Computed values

We ran HSE06 on Sc on Si's site next to interstitial O in 4H-SiC [P63mc] (remark: shallow levels aren't counted) and found that its highest thermodynamically stable charge state is 1 e and its lowest stable net charge is -3 e.
We ran r²SCAN on a dilute As solute in rock-salt HfN [Fm-3m] (remark: it replaces N; with a chemical potential of -3.23 eV for the replaced atom) and found that its solution energy E_sol (elemental solute reference) is 2.02 eV.
We ran r²SCAN on an excess electron self-trapped as a small polaron in Ca1 In2 P2 [P63/mmc, No. 194] (remark: no self-trapped carrier was found) and found that its polaron self-trapping energy is 0.00 eV.
We ran r²SCAN on a neutral vacant Si site in Ir2 Si2 Sm3 [Cmcm, No. 63] (Si-rich limit) and found that its formation enthalpy is 3.1 eV.
We ran r²SCAN on Hf1 O2(100) [Pca21, No. 29] (outermost layer O, subsurface O and Hf) and found that its surface formation energy is 1.7 J m⁻².
When a H interstitial in beta-ZnC2O4 (growth conditions giving the lowest defect formation energy) is calculated with r2SCAN with HSE06 band edges, the ΔE_f(q = +1) with the Fermi energy at the VBM is -1.35 eV, the ΔE_f(q = 0) with the Fermi energy at the VBM is 2.08 eV and the ΔE_f(q = -1) with the Fermi energy at the VBM is 5.03 eV.
We ran r2SCAN with HSE06 band edges on an Y-on-Mg substitution in α-PbO2-type MgF2 (remark: further charges may be stable) and found that its unpaired electron count at charge +1 is 0.00 and its unpaired electron count at charge 0 is 1.
We ran r2SCAN with HSE06 band edges on a vacant P site in Al2 Ca3 P4 [C2/c, No. 15] (8f site at (0.16, 0.09, 0.94)) and found that its free-to-bound emission linewidth at 300 K (hole capture in charge state 0) is 0.36 eV.
When Ru3 Ta1(0001) [P-6m2, No. 187] (outermost layer Ru, subsurface Ru and Ta and, on the other side, outermost layer Ru, subsurface Ta) is calculated with r²SCAN, the surface energy averaged over both terminations is 2.56 J m⁻² and the average isotropic surface stress (positive = tensile) is 0.6 N/m.
When a Sr-on-Sc antisite in O12 Sc2 Se4 Sr1 [P-1, No. 2] (1e (0.5, 0.5, 0)) is calculated with r2SCAN with HSE06 band edges (remark: further charges may be stable), the (0/-1) acceptor level above the valence band is 1.31 eV and the (0/-1) acceptor level below the conduction band is 4.31 eV.
We ran r²SCAN on Ga1 La2 N3(001) [C2/c, No. 15] (outermost layer N, subsurface La, from the bulk band edges) and found that its ionization energy is 4.2 eV.
When B2 C1 Ni2 Yb1(112) [I4/mmm, No. 139] (outermost layer B, subsurface YbNi2C) is calculated with r²SCAN, the surface formation energy is 1.7 J m⁻².
We ran r2SCAN+rVV10 on F1 P1 Si1 [R3m, No. 160] and found that its shortest Si–F bond length is 1.60 Å and its shortest Si–P bond length is 2.24 Å.
When a neutral vacant La site in Ba4 Cu6 La2 O13 [Fmmm, No. 69] (La-rich limit) is calculated with r²SCAN, the formation enthalpy is 11.3 eV.
We ran r2SCAN+rVV10 on the (110) surface of MgHg3Se4 [P-43m] (ending in MgHgSe2 over Hg2Se2, from the bulk band edges) and found that its ionization energy is 5.7 eV.
We ran r2SCAN+rVV10 on the (10-10) surface of CH3O3PPb [R-3] (ending in H (out of H2O) over H, HC (out of H3CPO), H, H, CO, O (out of HO), H2P (out of H2CP), Pb, O, HO (out of H2O) and CO) and found that its theoretical surface band gap is 4.60 eV.
When an Al-on-Ge substitution in Ag1 Ge1 P3 Si1 [Cm, No. 8] (growth conditions giving the lowest defect formation energy) is calculated with r2SCAN with HSE06 band edges (remark: Its formation energy is below zero at every Fermi level, so either the crystal takes up this defect in bulk, or a competing phase that would limit it isn't listed), the ΔE_f(q = 0) with the Fermi energy at the VBM is -0.16 eV and the ΔE_f(q = -1) with the Fermi energy at the VBM is -0.11 eV.
When Ga1 Mg4 Sr1(100) [Cmcm, No. 63] (outermost layer Ga1 Mg4 Sr1, subsurface Ga1 Mg4 Sr1) is calculated with r²SCAN, the surface formation energy is 0.8 J m⁻².
We ran r2SCAN with HSE06 band edges on interstitial Tb in TbSF [P4/nmm] (in the growth that favours it most) (remark: further charges may be stable) and found that its ΔE_f(q = +3) with the Fermi energy at the VBM is 0.04 eV, its ΔE_f(q = +2) with the Fermi energy at the VBM is 2.01 eV, its ΔE_f(q = +1) with the Fermi energy at the VBM is 4.09 eV and its ΔE_f(q = 0) with the Fermi energy at the VBM is 6.24 eV.
When Ag2 F6 Pt1(0001) [R-3, No. 148] (outermost layer 3 F, subsurface Ag) is calculated with r2SCAN+rVV10, the mean in-plane tensile surface stress is 0.0 N/m.
We ran r²SCAN on α-Mg2P2O7(110) [P21/c, No. 14] (outermost layer O, subsurface 3 O) and found that its displacement of surface oxygen atoms away from the middle of the slab is -0.48 Å.
We ran r²SCAN on Ba6 Fe25 S27 [P-4m2, No. 115] and found that its mean atomic volume is 19 Å³ per atom. Experiment gives Ba6 Fe25 S27 (Pm-3m) a volume of 18.33 Å³/atom (150 K, diffraction).
When the (001) surface of Tl3SbS4 [P-1] (ending in Tl over S, from the bulk band edges) is calculated with r2SCAN+rVV10, the E_vac − E_CBM is 3.5 eV.
When Sb on Ge's site in BeGeN2 [I-42d] (in equilibrium with the phases into which the crystal would decompose) is calculated with r2SCAN with HSE06 band edges (remark: further charges may be stable), the ΔE_f(q = +1) with the Fermi energy at the VBM is 0.56 eV and the ΔE_f(q = -1) with the Fermi energy at the VBM is 8.37 eV.